Simulation summary

Crystal; Space group; Case; Functional; Remark; Volume [Å³/atom]; experiment
Pb2Zn3S2Se3; Imm2; -; r2SCAN; -; 26.7; -
Nb6MoPd; I4/mmm; -1% biaxial strain in the (110) plane; MACE-MPA-0 (machine-learned potential); -; 17.3; -
MgIr2S6; Cmmm, #65; -; PBEsol; -; 18.3; -
ZrTi7N4; Amm2; +2.4% uniaxial strain along [100]; GFN1-xTB (tight binding); -; 12.5; -
Pt2AsN3; P21, #4; -; PBEsol; -; 12.4; -
Sr2AgO2I; R-3m, #166; -; WC; -; 24.1; -
Li3UO4; P2/c, #13; -; SevenNet-l3i5 (machine-learned potential); -; 11.2; -
Sc3Pt2Ga; Immm, #71; -; r2SCAN; -; 18.8; -
HfMo2; Fd-3m; -; PBEsol; -; 17.5; volume 17.97 Å³/atom (diffraction)
CuAl6; I4/mmm, #139; -2.25% biaxial strain in the (001) plane; EAM (force field); -; 14.7; -
Hf2ZrSnS8; P1, #1; at 1.5 GPa; rev-vdW-DF2; -; 21.6; -
Zn5Ir6Al; Immm, #71; -; HSE06; -; 13.5; -
Cs2AuBi; Cmcm, #63; -3% biaxial strain in the (100) plane; r2SCAN; -; 42.8; -
PtRhNiAl3; P4mm, #99; -2.4% uniaxial strain along [110]; HSE06; -; 13.0; -
Sn3Ge2Si; P3m1; -1.5% biaxial strain in the (0001) plane; r2SCAN; -; 27.8; -
Ta4InGa; C2/m; +2% biaxial strain in the (001) plane; CHGNet 0.3.0 (machine-learned potential); doubtful: it relaxed to a cell whose proportions differ from the given one's by over 8%; 18.4; -